At the HSE level, TeO3 (R-3c, rhombohedral) shows a computed energy gap of 3.02 eV. As measured, it has a band gap of 3.25 eV (VF3-type rhombohedral (phase I, beta-TeO3), powder).
According to HSE, HgLiPS4 (I-4, tetragonal) has a computed energy gap of 3.35 eV.
According to HSE, Co2Te3O8 (C2/c, monoclinic) has a computed energy gap of 4.25 eV.
At the HSE level, BaSbF5 (Pbcm, orthorhombic) shows a computed energy gap of 6.13 eV.